DFT results

| crystal | symmetry | case | method | remark | result | expt. |
|---|---|---|---|---|---|---|
| Cd$_{3}$Zn$_{5}$Se$_{4}$Te$_{4}$ | R3m | [0001] axis strained uniaxially by -2.25% | r²SCAN | - | a 4.303 angstrom; unit cell dimension c 82.78 angstrom; ρ 5.592 g cm⁻³; avg. NN distance r$_{NN}$ 2.561 angstrom; shortest Te nearest-neighbour distance 2.604 angstrom; longest Te–X distance (X = first-shell neighbor) 2.799 angstrom | - |
| CoIn$_{3}$ | P4$_{2}$/mnm | [110] axis strained uniaxially by +1.5% | r²SCAN | - | a 6.852 angstrom; unit cell dimension c 7.043 angstrom; ρ 8.103 g cm⁻³; avg. NN distance r$_{NN}$ 2.601 angstrom; shortest Co nearest-neighbour distance 2.582 angstrom; longest Co–X distance (X = first-shell neighbor) 2.988 angstrom | unstrained CoIn3 (P42/mnm): a = 6.828, c = 7.091 Å (single crystal, single-crystal XRD) |
| Lu$_{2}$Si$_{2}$O$_{7}$ | C2/m | pressure: 3 GPa | HSE | - | a 6.735 angstrom; cell parameter along the b axis 8.796 angstrom; unit cell dimension c 4.700 angstrom; ρ 6.316 g cm⁻³; avg. NN distance r$_{NN}$ 1.724 angstrom | Lu2Si2O7 (C2/m): a = 6.762, b = 8.835, c = 4.711 Å (293 K, X-ray diffraction, on the paper's own axes); Lu2Si2O7 (thortveitite type, monoclinic, C2/m) at ambient pressure: density = 6.23 g/cm³ |
| Fe$_{4}$Co$_{2}$PdNi | P4mm | [110] axis strained uniaxially by +2% | GGA-PBEsol | - | a 2.701 angstrom; unit cell dimension c 12.71 angstrom; ρ 9.069 g cm⁻³; avg. NN distance r$_{NN}$ 2.442 angstrom; shortest Co nearest-neighbour distance 2.377 angstrom; longest Co–X distance (X = first-shell neighbor) 2.892 angstrom | - |
| Pt$_{5}$SnSb | P4/mmm | - | r²SCAN | - | a 4.008 angstrom; unit cell dimension c 7.684 angstrom; ρ 16.36 g cm⁻³; avg. NN distance r$_{NN}$ 2.736 angstrom; shortest Sn nearest-neighbour distance 2.834 angstrom; longest Sn–X distance (X = first-shell neighbor) 2.858 angstrom | - |
| α-PbO2-type TiO$_{2}$ | - | - | r²SCAN | - | a 4.550 angstrom; cell parameter along the b axis 5.515 angstrom; unit cell dimension c 4.909 angstrom; ρ 4.306 g cm⁻³; avg. NN distance r$_{NN}$ 1.880 angstrom; minimum distance from Ti to any other atom 1.880 angstrom | a = 4.531, b = 5.501, c = 4.906 Å (powder, on the paper's own axes), density = 4.37 g/cm³ (srilankite) |
| CdO | R3m | - | r²SCAN | - | a 3.634 angstrom; unit cell dimension c 26.00 angstrom; ρ 6.456 g cm⁻³; avg. NN distance r$_{NN}$ 2.203 angstrom | CdO (cubic, Fm-3m): density = 8150 kg/m³ (298 K) |
| V$_{3}$ZnN$_{2}$ | P6$_{3}$/mmc | - | r²SCAN | - | a 2.859 angstrom; unit cell dimension c 17.93 angstrom; ρ 6.442 g cm⁻³; avg. NN distance r$_{NN}$ 2.114 angstrom | - |
| Cd7HgS7Se | R3m | -1% uniaxial strain along [0001] | r²SCAN | - | a 4.199 angstrom; unit cell dimension c 81.27 angstrom; ρ 5.181 g cm⁻³; avg. NN distance r$_{NN}$ 2.552 angstrom; shortest Se nearest-neighbour distance 2.636 angstrom; longest Se–X distance (X = first-shell neighbor) 2.649 angstrom | - |
| VCrMnGe | F$\bar{4}$3m | - | r²SCAN | doubtful | a 5.828 angstrom; ρ 7.733 g cm⁻³; avg. NN distance r$_{NN}$ 2.524 angstrom | - |
| Ca2AlGaN2 | P4mm | - | r²SCAN | - | a 3.550 angstrom; unit cell dimension c 7.580 angstrom; ρ 3.562 g cm⁻³; avg. NN distance r$_{NN}$ 2.028 angstrom | - |
| MnFe$_{5}$CoNi | Immm | (001) in-plane biaxial strain of -3% | GGA-PBEsol | - | a 5.383 angstrom; cell parameter along the b axis 5.453 angstrom; unit cell dimension c 5.870 angstrom; ρ 8.707 g cm⁻³; avg. NN distance r$_{NN}$ 2.413 angstrom; shortest Fe nearest-neighbour distance 2.413 angstrom | - |
| Fe$_{11}$Si | Cmmm | - | r²SCAN | - | a 4.031 angstrom; cell parameter along the b axis 12.12 angstrom; unit cell dimension c 5.671 angstrom; ρ 7.703 g cm⁻³; avg. NN distance r$_{NN}$ 2.456 angstrom; shortest Fe nearest-neighbour distance 2.451 angstrom | - |
| Ti2SnPtS8 | P3m1 | -2.4% biaxial strain in the (0001) plane | r²SCAN+rVV10 | - | a 3.432 angstrom; unit cell dimension c 23.18 angstrom; ρ 4.678 g cm⁻³; avg. NN distance r$_{NN}$ 2.432 angstrom; shortest Pt nearest-neighbour distance 2.367 angstrom; longest Pt–X distance (X = first-shell neighbor) 2.369 angstrom | - |
| ordered PdSe$_{0.875}$S$_{0.125}$ | P1 | pressure: 4.5 GPa | r²SCAN | - | a 6.634 angstrom; cell parameter along the b axis 6.682 angstrom; unit cell dimension c 6.845 angstrom; ρ 7.860 g cm⁻³; avg. NN distance r$_{NN}$ 2.392 angstrom; shortest Pd nearest-neighbour distance 2.322 angstrom | - |
| MgHgZn2Te4 | Fmm2 | - | HSE | - | a 8.904 angstrom; cell parameter along the b axis 8.906 angstrom; unit cell dimension c 12.78 angstrom; ρ 5.678 g cm⁻³; avg. NN distance r$_{NN}$ 2.710 angstrom | - |
| YNi$_{2}$B$_{2}$ | Fddd | - | r²SCAN | - | a 5.808 angstrom; cell parameter along the b axis 9.067 angstrom; unit cell dimension c 9.292 angstrom; ρ 6.187 g cm⁻³; avg. NN distance r$_{NN}$ 2.109 angstrom | - |
| ordered In$_{0.8}$Ga$_{0.2}$Sb | R$\bar{3}$m | pressure: 1 GPa | r²SCAN | - | a 4.247 angstrom; unit cell dimension c 51.53 angstrom; ρ 7.042 g cm⁻³; avg. NN distance r$_{NN}$ 2.971 angstrom; shortest Sb nearest-neighbour distance 2.880 angstrom; longest Sb–X distance (X = first-shell neighbor) 3.048 angstrom | - |
| Ni$_{2}$Pd$_{4}$Cu$_{3}$In$_{3}$ | P3m1 | pressure: 6 GPa | r²SCAN | - | a 4.313 angstrom; unit cell dimension c 10.56 angstrom; ρ 10.52 g cm⁻³; avg. NN distance r$_{NN}$ 2.556 angstrom; shortest Pd nearest-neighbour distance 2.549 angstrom; longest Pd–X distance (X = first-shell neighbor) 3.195 angstrom | - |
| InAl$_{2}$P$_{3}$ | C2/m | pressure: 1.5 GPa | r²SCAN | - | a 13.46 angstrom; cell parameter along the b axis 3.915 angstrom; unit cell dimension c 11.26 angstrom; ρ 3.280 g cm⁻³; avg. NN distance r$_{NN}$ 2.312 angstrom; shortest In nearest-neighbour distance 2.543 angstrom | - |
| Y$_{3}$PdIn$_{5}$ | P$\bar{6}$2m | - | r²SCAN | - | a 7.451 angstrom; unit cell dimension c 4.495 angstrom; ρ 7.278 g cm⁻³; avg. NN distance r$_{NN}$ 2.920 angstrom; shortest Y nearest-neighbour distance 3.003 angstrom; longest Y–X distance (X = first-shell neighbor) 3.487 angstrom | - |
| Hf2OCl5 | I4/mmm | -2% biaxial strain in the (001) plane | r²SCAN | - | a 6.859 angstrom; unit cell dimension c 8.980 angstrom; ρ 4.325 g cm⁻³; avg. NN distance r$_{NN}$ 2.266 angstrom; shortest O nearest-neighbour distance 1.930 angstrom; longest O–X distance (X = first-shell neighbor) 1.930 angstrom | - |
| Ag$_{3}$NbS$_{3}$Se | R3m | - | GGA-PBEsol | - | a 8.526 angstrom; unit cell dimension c 10.10 angstrom; ρ 4.634 g cm⁻³; avg. NN distance r$_{NN}$ 2.407 angstrom | - |
| fcc Ag | - | (111) in-plane biaxial strain of -1.5% | r²SCAN | doubtful: the k-mesh, or the interpolation on it, may be too coarse | a 4.080 angstrom; ρ 10.55 g cm⁻³; longest Ag–X distance (X = first-shell neighbor) 2.911 angstrom; strain along the (111) plane normal 1.203 % | unstrained Ag (Fm-3m): density = 10.5 g/cm³ (bulk); unstrained Ag (fcc, Fm-3m): a = 4.077 Å (293 K, printed as angstrom, probably old kX scale) |
| Nb4Mo3Ni2 | P-3m1 | -2.25% uniaxial strain along [1-100] | r²SCAN | - | a 4.368 angstrom; unit cell dimension c 8.361 angstrom; ρ 9.193 g cm⁻³; avg. NN distance r$_{NN}$ 2.626 angstrom; shortest Nb nearest-neighbour distance 2.607 angstrom; longest Nb–X distance (X = first-shell neighbor) 3.206 angstrom | - |
| pyrochlore Bi$_{2}$Ir$_{2}$O$_{7}$ | - | [111] axis strained uniaxially by -0.8% | r²SCAN | - | a 10.35 angstrom; ρ 10.95 g cm⁻³; avg. NN distance r$_{NN}$ 2.076 angstrom; shortest Ir nearest-neighbour distance 2.009 angstrom; longest Ir–X distance (X = first-shell neighbor) 2.020 angstrom; mean transverse strain ε$_{trans}$ 0.247 % | unstrained Bi2Ir2O7 (cubic pyrochlore, Fd-3m): a = 10.325 Å (powder, quoted from earlier report) |
| YGe$_{2}$TaO$_{8}$ | I$\bar{4}$m2 | - | GGA-PBEsol | - | a 6.777 angstrom; unit cell dimension c 6.235 angstrom; ρ 6.299 g cm⁻³; avg. NN distance r$_{NN}$ 1.832 angstrom; shortest Y nearest-neighbour distance 2.208 angstrom; longest Y–X distance (X = first-shell neighbor) 2.384 angstrom | - |
| InGaAlSb$_{3}$ | Cm | [001] axis strained uniaxially by -3% | HSE | - | a 14.77 angstrom; cell parameter along the b axis 4.485 angstrom; unit cell dimension c 6.098 angstrom; ρ 5.208 g cm⁻³; avg. NN distance r$_{NN}$ 2.679 angstrom; shortest Sb nearest-neighbour distance 2.652 angstrom | - |
| CdMg$_{7}$S$_{6}$Se$_{2}$ | P3m1 | - | HSE | - | a 4.077 angstrom; unit cell dimension c 26.52 angstrom; ρ 2.752 g cm⁻³; avg. NN distance r$_{NN}$ 2.470 angstrom | - |
| CdSnAsSb | Cc | - | r²SCAN | - | a 8.999 angstrom; cell parameter along the b axis 8.999 angstrom; unit cell dimension c 7.639 angstrom; ρ 5.629 g cm⁻³; avg. NN distance r$_{NN}$ 2.692 angstrom; cell angle beta (conventional cell) 125.3 degrees | - |
| MgSiO$_{3}$ post-perovskite | - | - | HSE | - | a 2.679 angstrom; cell parameter along the b axis 9.081 angstrom; unit cell dimension c 6.642 angstrom; ρ 4.126 g cm⁻³; avg. NN distance r$_{NN}$ 1.840 angstrom; shortest Si nearest-neighbour distance 1.787 angstrom | MgSiO3 (orthopyroxene, Pbca): density = 3.198 g/cm³ |
| Ga$_{2}$STe$_{2}$ | Imm2 | (100) in-plane biaxial strain of -0.75% | HSE | - | a 4.146 angstrom; cell parameter along the b axis 11.91 angstrom; unit cell dimension c 5.872 angstrom; ρ 4.889 g cm⁻³; avg. NN distance r$_{NN}$ 2.388 angstrom; strain along the (100) plane normal 0.161 % | - |